First-principles data

Crystal & Symmetry & Case & Functional & Result & experiment \\
\hline
In$_2$NSb & R3m & +0.75% uniaxial strain along [11-20] & PBEsol & mean density of states in a window of roughly ±0.2 eV centred on E$_F$ 0.354 states/eV per atom; E(ε) − E(0) 0.082 meV atom⁻¹; uniaxial stress (+ tensile, − compressive) 0.284 GPa & - \\
LiNbO3-type LiTaO$_3$ & - & -2% uniaxial strain along [11-20] & vdW-DF2 & calculated E$_{gap}$ 3.69 eV & unstrained LiTaO3 (R3c): band gap 4.64 eV (optical absorption edge) \\
KYSn$_2$O$_6$ & P4/mmm & - & MACE-MPA-0 (machine-learned potential) & bulk modulus B 153 GPa & - \\
ordered Sn$_{0.5}$Si$_{0.5}$O$_2$ & I$\bar{4}$m2 & - & rigid-ion Morse (force field) & shear modulus (VRH average) 39.12 GPa; polycrystalline Young's modulus (Hill) 110.4 GPa; C$_{11}$ 335.6 GPa; C$_{12}$ 148.2 GPa; C$_{13}$ 157.2 GPa; C$_{33}$ 269.8 GPa & - \\